Simulation summary

| compound | space group | system | functional | remark | result | measured |
|---|---|---|---|---|---|---|
| Ga3AlPBiAs2 | Pm | - | DFT-r2SCAN | - | volumetric mass density 5.381 g cm⁻³; mean nearest-neighbor separation 2.457 Å; length of lattice vector a 5.786 Å; b-axis length 4.081 Å; c-axis lattice parameter 8.179 Å; ∠(a, c) of the conventional cell 90.06 deg | - |
| AlGa2As2Sb5 | R3m | - | MACE-MPA-0 (machine-learned potential) | - | elastic stiffness c44 14.00 GPa; Poisson's ratio (Voigt–Reuss–Hill average) 0.393; isotropic aggregate VP 3.115 km/s; transverse elastic wave velocity in the polycrystal 1.308 km/s; Debye temperature from elastic constants 141.2 K | - |
| ZrW2Si6 | C222 | - | DFT-r2SCAN | - | atomic volume 14 Å^3/atom | - |
| TiSrN2 | R-3m | - | PET-MAD-S 1.6 (machine-learned potential) | - | formation energy -1.4 eV/atom | - |
| InGaAlP3 | P3m1 | +1.5% biaxial strain in the (0001) plane | GFN1-xTB (tight binding) | - | E_strained − E_unstrained 4.145 meV atom⁻¹; average in-plane stress (tensile positive) 1.920 GPa | - |
| HgLi2Br2I2 | P1 | - | DFT-PBEsol | - | transverse elastic wave velocity in the polycrystal 1.025 km/s; Debye temperature from elastic constants 107.8 K | - |
| K2MgGeCl6 | R-3 | - | AM05 | - | formation energy -1.5 eV/atom | - |
| He | Pm-3n | - | HSE06+BSE | - | Eb (lowest direct exciton) 4.812 eV; lowest bright exciton energy 13.20 eV; RI at 589 nm (incl. excitons) 1.054 | - |
| GaYF6 | Fm-3m | - | DFT-PBEsol | - | direction-averaged optical dielectric constant 2.072; direction-averaged n(0) 1.439; birefringence Δn (ne − no) 0.000 | - |
| ScTiRuFe | F-43m | on the lattice of ScZrRuFe | DFT-PBEsol | - | average DOS within approximately ±0.2 eV of the Fermi level 0.892 states/eV per atom; average Fermi velocity 3.442 10⁵ m/s; degree of spin polarisation around EF -51.95 %; maximum site-projected spin moment 0.641 μB | - |
| Zn3Zr2Ti | P4/mmm | - | SOGGA | - | formation energy -0.3 eV/atom | - |
| La3HF2Cl6 | Cm | - | r²SCAN+D3(BJ) | - | volumetric mass density 3.910 g cm⁻³; mean nearest-neighbor separation 2.637 Å; length of lattice vector a 7.155 Å; b-axis length 12.39 Å; c-axis lattice parameter 6.833 Å; ∠(a, c) of the conventional cell 110.4 deg | - |
| Zr2Hf2Se4STe3 | Pm | - | r²SCAN+D3(BJ) | - | atomic volume 27 Å^3/atom | - |
| RhAgRb2H6 | P-3m1 | - | DFT-r2SCAN | - | length of lattice vector a 5.968 Å; c-axis lattice parameter 5.305 Å; volumetric mass density 3.935 g cm⁻³; mean nearest-neighbor separation 1.993 Å; shortest center-to-vertex distance in the H coordination polyhedron 1.673 Å; maximum distance from H to its first-shell neighbors 1.673 Å | - |
| Au3Ta | Pmmn | - | DFT-r2SCAN | - | computed band gap 0.0 eV | - |
| HgPb4STe4 | R-3m | - | PET-OMat-S (machine-learned potential) | doubtful: the cell is unstable against strain in DFT | elastic stiffness c11 32.06 GPa; elastic stiffness c12 55.80 GPa; elastic stiffness c13 30.40 GPa; elastic stiffness c33 58.64 GPa; elastic stiffness c44 -42.67 GPa | - |
| WTa2SiC4 | P3m1 | - | DFT (LDA) | - | average DOS within approximately ±0.2 eV of the Fermi level 0.495 states/eV per atom | - |
| Hf2ZrTiS4Se4 | C2/m | - | HSE06+D3(BJ) | - | atomic volume 22 Å^3/atom | - |
| LaCN2F | Cmcm | - | DFT-r2SCAN | - | direction-averaged optical dielectric constant 4.036; direction-averaged n(0) 2.009 | - |
| Ni6Ru3WMo2 | C2/m | -3.6% isotropic strain within the (001) plane | HISS | - | atomic volume 12 Å^3/atom | - |
| MgLi2GeTe4 | I-4 | - | DFT-HSE06 | - | computed band gap 1.9 eV | - |
| FeV2 | P-3m1 | at a pressure of 7.5 GPa | DFT-PBEsol | - | minimum optical phonon frequency ω_min at the Γ point (imaginary modes negative) 250.7 1/cm | - |
| magnesium tin nitride | I41/amd | - | DFT-HSE06 | - | formation energy -0.3 eV/atom | - |
| Tl2Mg6N | Fm-3m | - | WC | - | formation energy -0.3 eV/atom | - |
| beta-tellurium(VI) oxide | - | at a pressure of 4 GPa | DFT-r2SCAN | without LO-TO splitting | ω_max(Γ) 876 1/cm | - |
| Ba2SrCaTe4 | P2/m | - | DFT-PBEsol | - | transverse elastic wave velocity in the polycrystal 1.987 km/s; Debye temperature from elastic constants 196.3 K | - |
| In2ScYN4 | I-4m2 | +4.5% isotropic strain within the (001) plane | MS0 | - | computed Eg^dir 1.709 eV | - |
| CaAgKSeS | P-1 | - | DFT-r2SCAN | without LO-TO splitting | ω_max(Γ) 340 1/cm | - |
| BiMg2K3O6 | C2/m | - | MACE-MPA-0 (machine-learned potential) | - | bulk modulus 74 GPa | - |
| Ba2SbH | P4/nmm | - | DFT-PBEsol | without LO-TO splitting | ω_max(Γ) 829 1/cm | - |
| GaPdMg4 | I422 | - | HSE12s+SOC | - | computed band gap 0.0 eV | - |
| cubic Laves phase Cr2Ta | - | +2.25% isotropic strain within the (111) plane | LDA+SOC | - | atomic volume 13 Å^3/atom | unstrained Cr2Ta (P63/mmc): volume = 14.11 Å³/atom (diffraction) |